compound, space group, system, theory, remark, result, observed
zinc-blende GaN, F-43m, -, r2SCAN, -, average volume per atom 11.4 A^3/atom, GaN (P63mc): volume = 11.52 Å³/atom (diffraction)
Na2HCl, "R-3m, rhombohedral", "Te-for-Cl substitution, biaxially strained by -0.8% in the (0001) plane ({111} in cubic notation), substituted fraction 1/7", PW91, -, total magnetization of the cell 1 μB; highest spin magnetic moment among all atomic sites 0.332 μB, -
Hf5Zr, "P-6m2, hexagonal", "(11-20)-oriented surface, 4.7 Å thick film", PBEsol, -, electronic density of states near the Fermi level (within about 0.2 eV) 1.187 states/eV per atom, -
NdYTa2O8, P2, -, SevenNet-l3i5 (machine-learned potential), -, average volume per atom 13.1 A^3/atom, -
La2HfZrO7, "Imma, orthorhombic", -, r2SCAN, -, reciprocal of the direction-averaged inverse hole effective mass 0.835 mₑ; Voigt–Reuss–Hill shear modulus 91.89 GPa; isotropic Young's modulus in the Voigt–Reuss–Hill (VRH) scheme 234.1 GPa; highest zone-center phonon frequency of the computed cell 753.1 cm-1; energy relative to the composition-weighted average of La2Zr2O7 and La2Hf2O7 in their Fd-3m forms 0.142 meV/atom; Poisson's ratio ν_H in the Hill approximation 0.274, -
CaFCl, "P63/mmc, hexagonal", "(11-20)-oriented surface, 9.8 Å thick film", PBE+D3(BJ), doubtful: it includes the strain energy of another functional's geometry, surface formation energy 0.79 J m-2, -
orthorhombic CoP, -, "Ni-for-Co substitution, 1 in every 16 substituted", LAK, -, electronic density of states near the Fermi level (within about 0.4 eV) 0.453 states/eV per atom, -
Cu2Ni3Sn2, "C2/m, monoclinic", -, PBE, -, average volume per atom 16.2 A^3/atom, -
Sn2ZrPtTe2S2Se4, -, sheet, PBEsol, doubtful, CBM depth below vacuum 4.91 eV, -
Cs3RbH4, Pm-3m, -, PBE, -, effective mass of electrons 0.49 mₑ, -
CuZnS2, "P3m1, trigonal", "(11-20)-oriented surface, 3.7 Å thick film", PET-OMat-S (machine-learned potential), -, surface formation energy 0.34 J m-2, -
Ag4GeCS6, "Cm, monoclinic", -, LDA, doubtful: it includes the strain energy of another functional's geometry, heat of formation 0.01 eV/atom, -